| Formula | Symmetry | System | measured | Method | Result |
|---|---|---|---|---|---|
| B2SeS | R3m | - | - | HSEsol | calculated bandgap 3.1 eV |
| Cu2WO4 | Cmc21 | - | Cu2WO4 (P1): band gap = 1.97 eV (powder, diffuse reflectance) | hybrid DFT (HSE06) | calculated direct band gap 0.81 eV |
| Al8CO4N4 | P1 | interstitial He | - | DFT (r2SCAN) | He–host binding energy for a single guest atom -0.43 eV; volume change on inserting one He atom 2.3 Å3; change in total magnetic moment of the cell on adding one He atom 0.00 Bohr magnetons |
| LuTiO$_3$ | R-3, No. 148 | - | - | DFT (r2SCAN) | ΔH$_f$ -3.4 eV atom⁻¹ |
| LaYGe2O7 | Imma | - | - | DFT (r2SCAN) | average volume per atom 12 Å³ per atom |
| Sr$_2$TiSnN$_4$ | I-4, No. 82 | - | - | DFT (r2SCAN) | G 31 GPa; Young's modulus of elasticity 85 GPa |
| (10-10)-oriented Nb$_3$Te$_4$ surface | P6$_3$/m, No. 176 | slab: large | - | the study of adsorption in BEEF-vdW (on RPBE's structures) | σ$_{BEEF}$-vdW(ΔE$_{ads}$(H)) 0.08 eV; σ$_{BEEF}$-vdW(ΔE$_{ads}$(N)) 0.18 eV; BEEF-vdW ensemble uncertainty in the adsorption energy difference between H and N 0.15 eV |
| GaOF | Pmmn, No. 59 | - | - | optB86b-vdW | ΔH$_f$ -2.3 eV atom⁻¹ |
| LaI$_2$ (lanthanum diiodide) | P-3m1, No. 164 | - | - | r²SCAN+D4 | ρ 5.32 g/cm³; Fermi-level density of states 0.727 per eV per atom |
| AlTaN2 | P63/mmc | (10-10) surface | - | DFT (r2SCAN) | specific surface energy 2.5 J/m^2 |
| Rb2K4Mg3Si3Te6Se6 | Cmm2 | - | - | r²SCAN+rVV10 | average volume per atom 30 Å³ per atom |
| SrB12O19 | Pmn21 | compare: mixture | - | PBEsol against the same mixture relaxed again | ΔE vs. competing-phase mixture (PBEsol) -11 meV atom⁻¹ |